PET-MAD-S 1.6 (machine-learned potential) gives ordered Mg0.4Zn0.6O [R3m] a volume of 11.8 Å³ per atom.
When Ge (Fd-3m) is measured, the volume is 22.64 Å³/atom (298 K, diffraction). PET-MAD-S 1.6 (machine-learned potential) predicts that 4H-Ge has a volume of 23.0 Å³ per atom.
PBEsol gives Zr7P4O8 [P-1] a volume of 15.8 Å³ per atom.
When unstrained Te (P3121) is measured, the volume is 33.99 Å³/atom (diffraction). PBEsol predicts that trigonal Te [P3221] (-0.8% uniaxial strain along [1-100]) has a volume of 31.9 Å³ per atom.
In the lab, BaIrO3 (Pm-3m) shows a volume of 13.79 Å³/atom (diffraction). PBEsol predicts that BaIrO3 [Pm-3m] (remark: doubtful) has a volume of 12.9 Å³ per atom.
PET-OMat-S (machine-learned potential) gives ordered NiSi0.75Ge0.25 [Pm] (-2.25% biaxial strain in the (001) plane) a volume of 12.3 Å³ per atom.
PBE gives HfGeSiN4 [Cm] (-1.2% biaxial strain in the (001) plane) a volume of 11.2 Å³ per atom.
As measured, unstrained ZnS (F-43m) has a volume of 19.09 Å³/atom (diffraction). Stillinger-Weber (force field) predicts that zinc-blende ZnS [F-43m] (+0.75% uniaxial strain along [111]) has a volume of 19.8 Å³ per atom.
PBEsol gives ordered In0.75Al0.25N [P3m1] a volume of 14.2 Å³ per atom.
LDA predicts that Mg3GaN [Pm-3m] has a volume of 14.9 Å³ per atom.
PBE gives InGaAlSb3 [P3m1] (+1.5% uniaxial strain along [1-100]) a volume of 32.4 Å³ per atom.
PBEsol gives TiMoSi4 [P2/c] a volume of 13.5 Å³ per atom.
PET-OMat-S (machine-learned potential) predicts that FePtNi6 [Pmm2] (+1% biaxial strain in the (001) plane) has a volume of 11.7 Å³ per atom.
PBE+D3(BJ) gives CuAu-ordered GaAs0.5Sb0.5 a volume of 25.9 Å³ per atom.
GFN1-xTB (tight binding) gives ZrTi6N7 [C2/m] (+1.6% biaxial strain in the (001) plane) a volume of 9.4 Å³ per atom.
PBE+D3(BJ) gives BiInSb2Te6 [R3m] (at 2 GPa) a volume of 30.3 Å³ per atom.
In experiments on Ta (P-421m), the volume is 18.44 Å³/atom (295 K, diffraction). PBEsol gives tetragonal Ta [P4_2/mnm] a volume of 18.1 Å³ per atom.
PBE predicts that LaY2AlO6 [P3m1] has a volume of 13.3 Å³ per atom.
PBE+D3(BJ) gives LiHgP [F-43m] (+2% biaxial strain in the (111) plane) a volume of 19.2 Å³ per atom.
Stillinger-Weber (force field) predicts that ordered ZnS0.8Se0.2 [R3m] (at 12 GPa) has a volume of 18.7 Å³ per atom.
PET-MAD-S 1.6 (machine-learned potential) gives ordered Hf0.25Zr0.25Ti0.5W2 [P3m1] (-2.4% biaxial strain in the (0001) plane) a volume of 17.2 Å³ per atom.
Measurements on unstrained La2O3 (Ia-3) find a volume of 18.62 Å³/atom (diffraction). PBEsol predicts that hexagonal La2O3 [P-3m1] (-1% biaxial strain in the (0001) plane) has a volume of 15.8 Å³ per atom.
optB88-vdW gives GaSb-I a volume of 30.5 Å³ per atom.
PET-OMat-S (machine-learned potential) gives CrMn3Ge4 [R3] (-2.4% uniaxial strain along [0001]) a volume of 13.7 Å³ per atom.
MACE-MPA-0 (machine-learned potential) predicts that Cs2MoCdF6 [Fm-3m] has a volume of 20.8 Å³ per atom.
PBE predicts that Ni6MgAlC2 [P4/mmm] (at 10 GPa) has a volume of 10.4 Å³ per atom.
In experiments on ZnCl2 (P21/c), the volume is 25.10 Å³/atom (diffraction). LDA predicts that ZnCl2 [R-3m] has a volume of 19.5 Å³ per atom.
r²SCAN predicts that VHfZrNbO8 [I-4] has a volume of 10.8 Å³ per atom.
Measurements on Na (Im-3m) find a volume of 37.71 Å³/atom (5 K, diffraction). PBEsol gives body-centered cubic Na a volume of 36.3 Å³ per atom.
MACE-MPA-0 (machine-learned potential) gives AuCu2Sn3 [Cm] (+1.5% biaxial strain in the (001) plane) a volume of 21.2 Å³ per atom.
LDA predicts that ordered Ga0.5Al0.5Sb [P3m1] has a volume of 28.1 Å³ per atom.
PBE+D3(BJ) predicts that ReMoS2Te2 [P3m1] has a volume of 20.3 Å³ per atom.